Within DFT-PBEsol, cubic Ta-Ti-Rh compound TaTiRh6 (Fm-3m) is found to have an atomic volume of 14 Å3/atom. B4P3N (Cm) was studied in DFT-PBEsol, where its shear modulus (VRH average) equals 160.6 GPa, its Young's modulus (Voigt–Reuss–Hill average) equals 376.2 GPa, its highest Γ-point phonon frequency of the simulation cell equals 905.8 1/cm, its mixing enthalpy with respect to P63mc BN and P63mc BP equals 353.4 meV atom⁻¹, its VRH Poisson's ratio equals 0.171 and its estimated Vickers hardness (empirical correlation) equals 24.25 GPa. In the lab, ZnO (F-43m) shows a band gap of 3.27 eV (zinc blende). Within HSE06@PBE, B3 zinc oxide is found to have a computed direct band gap of 2.459 eV. Measurements on NiAl (Pm-3m) find a volume of 11.96 Å³/atom (diffraction). Within EAM (force field), β-nickel monoaluminide is found to have an atomic volume of 11 Å3/atom. scheelite-type NaO4I (I4_1/a) was studied in PBE0@PBE, where its computed direct band gap equals 4.694 eV. orthorhombic Ta3NbC4 (tantalum niobium carbide) (Cmmm) was studied in DFT-PBEsol, where its average DOS within approximately ±0.2 eV of the Fermi level equals 0.331 states/eV per atom, its shear modulus (VRH average) equals 225.2 GPa, its Young's modulus (Voigt–Reuss–Hill average) equals 553.1 GPa, its VRH Poisson's ratio equals 0.228, its isotropic aggregate VP equals 7.025 km s⁻¹ and its S-wave velocity of the polycrystalline material equals 4.170 km s⁻¹. Within DFT (r2SCAN), HfNbC2 (P-3m1) is found to have an atomic volume of 12 Å3/atom. In experiments on CaCN2 (R-3m), the highest zone-centre phonon is 2031 cm⁻¹ (powder, IR absorption). rhombohedral calcium cyanamide (R-3m) was studied in DFT-PBEsol (remark: without LO-TO splitting), where its highest phonon wavenumber at q = 0 (without LO–TO splitting) equals 2074 1/cm. Experimentally, Ca3NBi (Pm-3m) has a volume of 23.36 Å³/atom (diffraction). antiperovskite Ca3NBi (Pm-3m) was studied in DFT-PBEsol, where its atomic volume equals 23 Å3/atom. Measurements on GeO2 (P42/mnm) at ambient pressure find a C11 of 337.2 GPa (single crystal, ultrasonics) and a C12 of 188.2 GPa (single crystal, ultrasonics). Measurements on GeO2 (rutile structure, P42/mnm) at ambient pressure find a shear modulus of 150.8 GPa (298 K, isotropic average). Measurements on GeO2 (tetragonal, P42/mnm) at ambient pressure find a Young's modulus of 378 GPa (isotropic average). Within DFT-PBEsol, rutile GeO2 (P42/mnm) (at 12 GPa) is found to have a hole effective mass (harmonic mean over directions) of 1.208 mₑ, a shear modulus (VRH average) of 134.8 GPa, a Young's modulus (Voigt–Reuss–Hill average) of 350.4 GPa, a second-order elastic constant C11 of 347.1 GPa and a second-order elastic constant C12 of 264.0 GPa. monoclinic Cu3Al2RhO6 (copper aluminum rhodium oxide) (C2/m) was studied in AM05 (remark: doubtful: it includes the strain energy of another functional's geometry), where its mixing enthalpy with respect to R-3m CuRhO2 and R-3m CuAlO2 equals -9.732 meV atom⁻¹. When PbSe (Fm-3m) is measured, a = 6.124 Å (halite, 298 K) and the density is 8.26 g/cm³ (rock salt). rocksalt lead selenide (Fm-3m) was studied in DFT-PBEsol, where its length of lattice vector a equals 6.098 Å, its ρ_calc equals 8.384 g/cc, its mean nearest-neighbour distance equals 3.049 Å, its shortest bond length from Pb to its first coordination sphere equals 3.049 Å and its first-shell Pb bond distance (max.) equals 3.049 Å. Within DFT-PBE, tetragonal CdPbSe2 (cadmium lead selenide) (P-4m2) is found to have a me* of 0.30 mₑ. Within DFT (LDA), trigonal ScAlN2 (scandium aluminum nitride) (P3m1) (constrained to the GaAlN2 lattice) is found to have a me* of 0.72 mₑ. When unstrained AgInO2 (3-layer polytype, R-3m) is measured, the smallest direct gap is 3.0 eV (powder, diffuse reflectance). Within DFT-PBEsol, delafossite silver indium oxide (R-3m) (biaxial ε∥ = +2.4%, (0001) plane) is found to have a computed direct band gap of 0.991 eV. Within optB88-vdW, rhombohedral TaVC2 (tantalum vanadium carbide) (R3m) (remark: doubtful: it includes the strain energy of another functional's geometry) is found to have a formation energy per atom of -0.1 eV/atom. In the lab, Sr2TiO4 (I4/mmm) shows a thermal conductivity of 2.9 W/(m K) (film, 200 nm, along c, 295 K, time-domain thermoreflectance). Within DFT-PBEsol, layered perovskite strontium orthotitanate (uniaxially strained by -1.5% along [001]) is found to have a softest optical mode frequency at q = 0 (negative if unstable) of 113.0 1/cm, a κl,avg (300 K) of 5.317 W/m·K, a lattice thermal conductivity perpendicular to the c axis at 300 K of 5.563 W/m·K, a lattice thermal conductivity κL along c at 300 K of 4.826 W/m·K and a direction-averaged lattice contribution to the thermal conductivity at 300 K with every element isotopically pure of 5.333 W/m·K. hexagonal tantalum diboride (2 GPa) was studied in DFT-PBEsol, where its ρ0λ within the basal plane equals 5.735 10⁻¹⁶ Ω m² and its c-axis resistivity–mean free path product equals 5.529 10⁻¹⁶ Ω m². tetragonal BNO4 (I-4) was studied in DFT-PBEsol, where its ρ_calc equals 3.050 g/cc, its mean nearest-neighbour distance equals 1.396 Å, its length of lattice vector a equals 4.014 Å, its unit-cell edge length c equals 6.004 Å and its average nearest-neighbor distance at the 4-coordinate N site equals 1.380 Å. tetragonal InAl2BN4 (P-42m) (uniaxially strained by -2% along [001]) was studied in GLLB-SC, where its me* equals 0.29 mₑ. cubic Ag-Al compound AgAl3 (Pm-3m) (constrained to the CuAl3 lattice) was studied in rev-vdW-DF2 (remark: doubtful), where its ⟨vF⟩ equals 13.26 10⁵ m/s. When In (I4/mmm) at ambient pressure is measured, the volume is 26.14 Å³/atom (diffraction). Within PET-OMat-S (machine-learned potential), In (I4/mmm) (at 2 GPa) is found to have an atomic volume of 26 Å3/atom. tetragonal Zr-Ag-Cu-Al compound ZrAgCuAl (P4mm) was studied in SevenNet-0 (machine-learned potential), where its formation energy per atom equals -0.2 eV/atom. Within SevenNet-0 (machine-learned potential), CrB-type niobium monoboride (Cmcm) is found to have a softest optical mode frequency at q = 0 (negative if unstable) of 131.0 1/cm.